First-principles data

CdSiCTe (P3m1, #156) / DFT (PBEsol) / atomic volume: 22 Å3/atom
ordered MgSn₀.₅Si₀.₅O₃ (R3, #146) / rigid-ion Morse (force field) / atomic volume: 10 Å3/atom
InGaAlSb3 (P3m1) / DFT (PBE) / atomic volume: 32 Å3/atom
AlInO₃ (R3c, #161) / PET-OMat-S (machine-learned potential) / atomic volume: 11 Å3/atom
CuTi (P6̄m2, #187) / DFT (PBE) / atomic volume: 15 Å3/atom [expt.: CuTi (P4/mmm): volume = 14.08 Å³/atom (diffraction)]
BiLaO3 (R3c) / DFT (PBE) / atomic volume: 18 Å3/atom
In₃Sb₂P (I4̄m2, #119) / r2SCAN meta-GGA / atomic volume: 32 Å3/atom
BaSrPb6 (Fm-3m) / PET-OMAD-S (machine-learned potential) / atomic volume: 31 Å3/atom
Li₁₂Cl₉I₂Br (C2/m, #12) / PBE+D3(BJ) / atomic volume: 18 Å3/atom
Ag2InAlSe4 (I-4) / MACE-MPA-0 (machine-learned potential) / atomic volume: 27 Å3/atom
Ag (Im3̄m, #229) / SevenNet-0 (machine-learned potential) / atomic volume: 18 Å3/atom [expt.: Ag (Fm-3m): volume = 17.06 Å³/atom (diffraction)]
MoHfN₂ (P6̄m2, #187) / DFT (PBEsol) / atomic volume: 11 Å3/atom
Pd₂LaP₂ (Fmmm, #69) / DFT-LDA / atomic volume: 17 Å3/atom
ordered Mg₀.₁Zn₀.₁Cd₀.₈Se (Pm, #6) / TPSS / atomic volume: 29 Å3/atom
ordered CdS₀.₅Se₀.₅ (P3m1, #156) / Stillinger-Weber (force field) / atomic volume: 26 Å3/atom
AlPtLa₂Si₂ (Imm2, #44) / MACE-MPA-0 (machine-learned potential) / atomic volume: 23 Å3/atom